DFT results

Q: What does r²SCAN+U give for orthorhombic strontium yttrium cobalt oxide (SrYCoO4) (Aem2, No. 39)?
A: The nearest neighbours (Co–O) is 1.88 Å, the nearest neighbours (Y–O) is 2.26 Å and the nearest neighbours (Sr–O) is 2.36 Å.

Q: What does r²SCAN give for hexagonal rubidium silver sulfide (RbAg5S3) (P-62c, No. 190)?
A: The volume is 24 Å³/atom.
As measured, it has a volume of 22.70 Å³/atom (296 K, diffraction).

Task: estimate the r²SCAN+rVV10 result for triclinic Nb1 Rb2 S1 Te2 (P-1, No. 2).
Answer: calculated band gap 1.1 eV

Task: estimate the r²SCAN result for tetragonal strontium copper sulfide (SrCu2S2) (I4/mmm, No. 139).
Answer: electron density of states mass 0.55 m_e, effective density of conduction states at 300 K 1e+19 per cm³, distance to the next conduction band 0.23 eV, hole mass 2.3 m_e, hole density of states mass 5.6 m_e and effective density of valence states at 300 K 3.3e+20 per cm³